Task: estimate the r2SCAN0 result for Cr₅B₃ [I4/mcm, #140].
Answer: unit-cell edge length a 5.486 Å and c lattice constant 10.089 Å
When it is measured, a = 5.46 Å (Cr5B3 type).

Q: What does PBE give for W₅B₂₁ [P6₃/m, #176]?
A: The compression modulus is 283 GPa.

Q: What does HSEsol give for Nb2SnC MAX phase [P63/mmc]?
A: The unit-cell edge length a is 3.225 Å and the c lattice constant is 13.623 Å.
Measurements on it find a = 3.241, c = 13.802 Å (211 MAX phase).

Q: What does B3LYP give for half-Heusler HfCoSb [F-43m]?
A: The unit-cell edge length a is 6.085 Å.
Measurements on it find a = 6.038 Å.

Task: estimate the LDA result for Nd₂Zr₂O₇ [Fd3̄m, #227].
Answer: formation energy per atom -3.78 eV atom⁻¹
In the lab, it shows a formation enthalpy of -967.24 kcal/mol (298 K).

Task: estimate the revPBE+D3 result for Na₂Ti₆O₁₃ [C2/m, #12].
Answer: unit-cell edge length a 15.048 Å, unit-cell parameter b 3.739 Å, c lattice constant 9.221 Å and angle β between lattice vectors a and c 99.01 °

Task: estimate the rev-vdW-DF2 result for Y₅Pb₃ [P6₃/mcm, #193].
Answer: atomic volume 28.9 Å3/atom

Q: What does r2SCANh give for wurtzite ZnO?
A: The atomic volume is 11.7 Å3/atom.
Experimentally, ZnO (P63mc) has a volume of 11.90 Å³/atom (298 K, diffraction).

Q: What does r2SCAN+D4 give for KDP-type NH₆AsO₄?
A: The atomic volume is 9.2 Å3/atom.
Experiment gives NH6AsO4 (I-42d) a volume of 9.53 Å³/atom (diffraction).

Q: What does vdW-DF-cx give for V₂AlC MAX phase [P6₃/mmc, #194] (remark: without LO-TO splitting)?
A: The highest Γ-point phonon frequency is 715 cm⁻¹.

Q: What does G₀W₀@r2SCAN give for CaI₂ [P3̄m1, #164] (r2SCAN+rVV10 optimized structure)?
A: The calculated minimum direct energy gap is 6.67 eV.

Task: estimate the HSE06 with spin-orbit coupling result for chalcopyrite LiInTe2 [I-42d] (on the r2SCAN+rVV10 structure).
Answer: calculated VBM–CBM gap 2.02 eV
Measurements on it find a band gap of 1.5 eV (tetragonal, direct).

Q: What does PBE give for Bi₁₂TiO₂₀ [I23, #197]?
A: The elastic stiffness constant C33 is 102 GPa, the elastic stiffness constant C44 is 19.5 GPa and the elastic stiffness constant C66 is 19.5 GPa.
In the lab, it shows a C44 of 25 GPa (295 K, piezoelectric resonance).

Q: What does rVV10 give for C15 YFe2 [Fd-3m]?
A: The formation energy per atom is -0.08 eV atom⁻¹.

Q: What does rVV10 give for DyVO₄ [I4₁/amd, #141]?
A: The unit-cell edge length a is 7.190 Å and the c lattice constant is 6.353 Å.
When it is measured, a = 7.135, c = 6.288 Å (diffraction).

Task: estimate the PBE result for tetragonal TlInTe2 [I4/mcm].
Answer: calculated minimum direct energy gap 0.74 eV

Task: estimate the BLYP result for eitelite Na₂Mg(CO₃)₂.
Answer: formation energy per atom -1.94 eV atom⁻¹

Task: estimate the optB88-vdW result for ScMn₂ Laves phase.
Answer: formation energy per atom -0.21 eV atom⁻¹

Task: estimate the rVV10 result for FeSb₂O₄ [P4₂/mbc, #135].
Answer: unit-cell edge length a 8.628 Å and c lattice constant 5.959 Å
Experimentally, FeSb2O4 (P42/mbc) has a = 8.618, c = 5.923 Å (schafarzikite, synthetic).

Task: estimate the r²SCAN result for Pb₂MnO₄ [P4̄2₁c, #114].
Answer: unit-cell edge length a 12.886 Å and c lattice constant 5.128 Å
Measurements on Pb2MnO4 (P-421c) find a = 12.773, c = 5.142 Å (diffraction).

Q: What does r2SCAN+D3 give for beta-SrCN2 [R-3m]?
A: The formation energy per atom is -1.01 eV atom⁻¹.
In experiments on SrCN2 (phase not stated), the formation enthalpy is -72.5 kcal/mol (298 K).

Task: estimate the BLYP result for rock-salt TiN [Fm-3m].
Answer: isotropic shear modulus 173 GPa, Young's modulus (isotropic average) 424 GPa, orientation-averaged Poisson's ratio 0.226, elastic stiffness constant C11 517 GPa, elastic stiffness constant C12 128 GPa and elastic stiffness constant C13 128 GPa
In the lab, it shows a shear modulus of 176.2 GPa, a Young's modulus of 343 GPa, a Poisson's ratio of 0.25, a C11 of 625 GPa (cubic) and a C12 of 165 GPa (cubic).

Q: What does HSE06 give for K2B4O7 [P-1]?
A: The calculated minimum direct energy gap is 6.59 eV.

Task: estimate the PBE result for BaIrO₃ [Pm3̄m, #221].
Answer: atomic volume 13.4 Å3/atom
In the lab, it shows a volume of 13.79 Å³/atom (diffraction).

Q: What does vdW-DF-cx give for Pb₂O₃ [P2₁/c, #14]?
A: The atomic volume is 15.5 Å3/atom.
When it is measured, the volume is 15.28 Å³/atom (diffraction).

Q: What does HSE06+D3 give for cubic Fe₃O₄ (remark: D3 may have made this false)?
A: The unit-cell edge length a is 8.367 Å.
In experiments on Fe3O4 (Fd-3m), a = 8.39 Å (spinel, 298 K).

Q: What does PBEsol give for YAG (Y3Al5O12) [Ia-3d]?
A: The electronic dielectric constant is 3.67.
When it is measured, the electronic permittivity is 3.5 (garnet).

Q: What does BEEF-vdW give for wüstite (FeO)?
A: The atomic volume is 10.0 Å3/atom.
Measurements on it find a volume of 10.12 Å³/atom (298 K, diffraction).

Q: What does PBE+D3 give for Ce₃Pd₃Bi₄ [I4̄3d, #220]?
A: The atomic volume is 24.4 Å3/atom.

Q: What does CAM-B3LYP give for KV2O4(IO3)3 [Ima2] (on the r2SCAN structure)?
A: The calculated VBM–CBM gap is 5.76 eV.

Q: What does r2SCANh give for rock salt KCl?
A: The unit-cell edge length a is 6.291 Å.
In the lab, it shows a = 6.293 Å (powder XRD).

Q: What does HSE06 give for CsMnBr₃ [P6₃/mmc, #194]?
A: The isotropic shear modulus is 4.12 GPa, the Young's modulus (isotropic average) is 11.1 GPa, the orientation-averaged Poisson's ratio is 0.347, the elastic stiffness constant C11 is 21.2 GPa, the elastic stiffness constant C12 is 7.5 GPa and the elastic stiffness constant C13 is 4.0 GPa.